FeGe5Nd2Ni2 in #72 by PBE → mean atomic volume 17 A^3/atom
3C-CSi in #216, +3% strain along [110], no Poisson relaxation by LDA (VWN) → computed min. direct gap 4.196 eV; vs experimental value: unstrained CSi (cubic, F-43m): smallest direct gap = 6.0 eV (300 K)
AsIn2P in #31 by GFN1-xTB (tight binding) → mean atomic volume 27 A^3/atom
K2TaBiO6 in Fm-3m, on the lattice of K2TaNbO6 by PBEsol → ε(0) 22
monoclinic AlNbO4 in #12, -3% isotropic strain within the (001) plane by r2SCAN+rVV10 → elastic strain energy 28.64 meV atom⁻¹, mean in-plane stress σ∥ (positive = tensile) -13.45 GPa
MoSeTe, 2D sheet by PBE → enthalpy of formation -0.4 eV/atom
GeO8Si2Sn in #143, at 8 gigapascals by r²SCAN → mean atomic volume 16 A^3/atom
Au6Gd2Tl3 in #167 by PBE+U → magnetic moment 1.3 μ_B/atom
Bi4CrMo in #5 by PBEsol → mean atomic volume 25 A^3/atom
InS4SbTl2 in #111 by PET-OMAD-S (machine-learned potential) → enthalpy of formation -0.2 eV/atom
TaSnS4, sheet by RPBE → work function Φ 6.0 eV
FeNbO4 in #65 by PBEsol (remark: not the ground state) → mean atomic volume 11 A^3/atom; vs experimental value: FeNbO4 (P2/c): volume = 10.82 Å³/atom (diffraction)
GaScN2 in P-3m1 by PET-OMAD-S (machine-learned potential) → mean atomic volume 10 A^3/atom
fcc Ni by PBE → near-Fermi-level density of states (DOS, window half-width ≈ 0.2 eV) 1.690 states/eV per atom, average Fermi velocity 2.850 10⁵ m/s, spin polarization near EF -79.81 %, modulus of rigidity (Hill average) 97.32 GPa, VRH-averaged elastic modulus E 251.2 GPa, stiffness matrix element C11 282.1 GPa; vs experimental value: shear modulus = 75 GPa (fcc), Young's modulus = 205 GPa (fcc, polycrystal), C11 = 251 GPa (fcc, single crystal)
GaIn2Sb3 in #44, +0.8% strain applied along the [010] axis by PBE → mean atomic volume 35 A^3/atom
altaite (PbTe), +1.5% strain along [001], no Poisson relaxation by PBE (remark: without LO-TO splitting) → ω_max(Γ) 26 cm⁻¹; vs experimental value: unstrained PbTe (rocksalt, Fm-3m): highest zone-centre phonon = 25.81 cm⁻¹ (single crystal, 100 K, inelastic neutron scattering)
AuLi in #166 by PBEsol → enthalpy of formation -0.4 eV/atom
Mn3Ga in Pm, -0.75% biaxial strain in the (001) plane by PBEsol → maximum first-shell bond length around manganese 2.602 Å, out-of-plane strain ε⊥ for the (001) orientation 0.412 %
zinc-blende OZn by SevenNet-l3i5 (machine-learned potential) → mean atomic volume 12 A^3/atom; vs experimental value: OZn (P63mc): volume = 11.90 Å³/atom (293 K, diffraction)
γ-GaSe in R3m by PBE+D3(BJ) → electron effective mass 0.11 mₑ; vs experimental value: GaSe (phase not stated): electron mass = 0.5 m_e (in the basal plane, indirect-gap conduction band minimum)
Al6GaO12Y in #1, at the lattice parameters of YInAl6O12 by HSE03 → computed energy band gap 4.9 eV
Co2Fe in #164 by PBEsol → average Fermi velocity 2.898 10⁵ m/s, spin polarization near EF -48.68 %, maximum local spin moment 2.301 μ_B, polarization-averaged intraband plasma energy 6.018 eV, intraband plasma energy for polarisation parallel to the basal plane 6.130 eV, c-axis Drude plasma frequency 5.788 eV
AlGaN3Y in #44, at 4 gigapascals by PBE → mh* (harmonic average over directions) 0.435 mₑ
Cl6MoV in #162, +2% isotropic strain within the (10-10) plane by rVV10 → mean atomic volume 24 A^3/atom
CoReTa in #156 by AM05 (remark: doubtful: it includes the strain energy of another functional's geometry) → enthalpy of formation 0.1 eV/atom
LaLuO3 in #156 by PBEsol → mean atomic volume 14 A^3/atom
MnS in #36 by PBEsol → mean atomic volume 19 A^3/atom; vs experimental value: MnS (F-43m): volume = 21.95 Å³/atom (diffraction)
Co2Fe2Mn in #69 by PBE → magnetic moment 1.8 μ_B/atom
PtS2Se2Ti in #10 by HSEsol → computed min. direct gap 1.009 eV
HfO2 in #61, (001) biaxial strain, ε∥ = +2.4%, ε⊥ = 0 by PBE → avg. NN distance rNN 2.120 Å, shortest Hf nearest-neighbour distance 2.075 Å, maximum first-shell bond length around hafnium 2.288 Å
CoGeRuSi in #99, (110) biaxial strain, ε∥ = -3%, ε⊥ = 0 by PBEsol → avg. NN distance rNN 2.310 Å, shortest Co nearest-neighbour distance 2.277 Å, maximum first-shell bond length around cobalt 2.339 Å
BaHf2O6Sn in #38, +0.5% strain applied along the [100] axis by PBEsol → computed min. direct gap 3.403 eV